Crystal & Symmetry & System & Functional & Remark & Result & experiment \\
\hline
Zr$_3$Te$_2$Se & #63 & - & r²SCAN & - & volume 23 Å³ per atom & - \\
MnGa$_4$ & #229 & - & r²SCAN & - & density of states within about 0.4 eV of the Fermi level 0.241 states/eV per atom; largest spin moment on one atom 1.947 μB & ordered moment = 0.8 μB (for Mn, at 1.5 K, by neutron powder diffraction, on a polycrystal) \\
YPdNiIn & - & thin film exposing the (110) face, about 9 Å thick, with Pb for the outermost In & HSE06 & - & density of states within about 0.2 eV of the Fermi level 0.481 states/eV per atom & - \\
SrScPt$_2$Zn & #119 & neutral Pt self-interstitial (Pt$_\text{i}$), 25-atom cell & optB88-vdW & - & density of states within about 0.4 eV of the Fermi level 0.515 states/eV per atom & - \\
platinum(II) sulfide (PtS) & #131 & B at the Pt position (B$_\text{Pt}$), 1 in 16 & HSE06 & doubtful & net spin moment of the cell 0.256 μB; largest spin moment on one atom 0.101 μB & - \\
paraelectric barium aluminate & - & Pb at the Al position (Pb$_\text{Al}$), 8.33% Pb & HSE06 & - & calculated widest gap near the Fermi level 2.374 eV; calculated gap between filled and empty levels 1.550 eV; net spin moment of the cell 1 μB; largest spin moment on one atom 0.194 μB & BaAl2O4 (P63): optical gap = 6.5 eV (roughly, at 10 K, by ultraviolet excitation spectroscopy, on a powder) \\
Pd3In2Sb & - & (110) film, about 12 Å thick (on the ordered crystal's own axes), with Tl for the outermost In & optB88-vdW & - & density of states within about 0.2 eV of the Fermi level 0.460 states/eV per atom & - \\
Sc$_3$Se & #62 & neutral vacancy on the Se sublattice (V$_\text{Se}$), 32-atom cell, Se-rich & LDA & doubtful: it includes the strain energy of another functional's geometry & formation energy 4.7 eV & - \\
Cu2O3 & Fdd2 & (010) surface, 11.9 Å film & PBEsol & - & surface energy 1.2 J/m² & - \\
Hf$_3$Zr$_3$NbN$_8$ & #166 & Pb at the Zr position (Pb$_\text{Zr}$), 1 in 6 & SevenNet-0 (machine-learned potential) & - & substitution energy 5.7 eV & - \\
L12 Pu$_3$Ga & - & (111) slab, 5.1 Å film & r²SCAN & not the ground state; doubtful: it includes the strain energy of another functional's geometry & surface energy 1.1 J/m² & - \\
ZrNi$_2$Cu & #139 & (100) slab, 5.7 Å film & LDA & - & density of states within about 0.2 eV of the Fermi level 0.967 states/eV per atom & - \\
SnSi$_7$C$_2$Ge$_6$ & #8 & N at the C position (N$_\text{C}$) (4-fold site), 1 in 6 & r²SCAN & - & calculated gap between filled and empty levels 0.000 eV & - \\
CaInF$_6$ & - & thin film exposing the (001) face, about 13 Å thick, with Br for the outermost F & PBEsol & - & work function 7.7 eV & - \\
Mo$_2$NiAl$_9$ & #1 & neutral antisite Al on the Mo sublattice (Al$_\text{Mo}$) (next to 9 Al and 3 Ni), 36-atom cell & r²SCAN & - & mean outward shift of the defect site's first shell of neighbours -0.038 Å; largest shift of a host atom 0.320 Å & - \\
Sr$_2$RuAlO$_6$ & #225 & neutral vacancy on the Sr sublattice (V$_\text{Sr}$), 40-atom cell & PBEsol & not the ground state; doubtful: the moment doesn't fit the electron count, so bands are partly filled on this k-mesh & density of states within about 0.4 eV of the Fermi level 0.394 states/eV per atom; spin polarisation near the Fermi level 22.00 %; net spin moment of the cell 7.87 μB; largest spin moment on one atom 1.206 μB & - \\
Cu$_4$TeSe$_5$ & #59 & neutral vacancy on the Se sublattice (V$_\text{Se}$) (next to 4 Cu), 40-atom cell & PBEsol & - & density of states within about 0.4 eV of the Fermi level 0.500 states/eV per atom & - \\
Pb$_4$CdSe$_2$Te$_3$ & #8 & - & HSE06 & - & calculated widest gap near the Fermi level 1.012 eV; calculated gap between filled and empty levels 1.012 eV & - \\
WMo$_{10}$ & #12 & (100) slab, 9.5 Å film & HSE06 & - & calculated band gap 0.0 eV & - \\
La3Au2Ag3 & P-62m & neutral H interstitial, 24-atom cell & r²SCAN & - & largest shift of a host atom 0.124 Å & - \\
In$_4$GaP$_2$As$_3$ & #5 & (100) slab, 18.7 Å film & HISS & - & calculated band gap 1.7 eV & - \\
Zn2NI & Pnma & (001) surface, 11.8 Å film & PBEsol & - & surface energy 0.7 J/m² & - \\
Cs2NbSeCl5 & I4mm & (100) surface, 3.6 Å film & PBEsol & - & ionization potential 6.1 eV & - \\
Y3VO7 & C2221 & neutral Y vacancy (6-fold site), 44-atom cell, from the pure elements & r²SCAN & - & formation energy 14.1 eV & - \\
Ni$_6$ZnSn & #187 & - & HSE06 & - & density of states within about 0.4 eV of the Fermi level 0.372 states/eV per atom; spin polarisation near the Fermi level -34.47 %; largest spin moment on one atom 0.687 μB & - \\
In$_2$Ga$_6$AsPSb$_6$ & #44 & - & PET-OMAD-S (machine-learned potential) & - & bulk modulus 51 GPa & - \\
MnAlB & #12 & (010) slab, 4.4 Å film & LDA & - & work function 4.6 eV & - \\
ordered Cs2Te0.5S0.5Se2 & Cm, no. 8 & - & PBEsol & - & hole mass (harmonic mean over directions) 1.800 m_e & - \\
Hf2ZrNi & P4/mmm & - & r²SCAN & - & density of states within about 0.4 eV of the Fermi level 0.923 states/eV per atom & - \\
Ag$_3$CuAl$_3$ & #107 & (110) slab, 10.5 Å film & vdW-DF-cx & - & density of states within about 0.2 eV of the Fermi level 0.274 states/eV per atom & - \\
Li2PdBr6 & P-31m & sheet, 2 layers & rVV10 & - & cleavage energy 0.3 J/m² & - \\
InCuGa$_2$O$_4$ & #2 & Br at the O position (Br$_\text{O}$) (site 2 of 4), 1 in 16 & HSE06 & - & density of states within about 0.4 eV of the Fermi level 0.070 states/eV per atom & - \\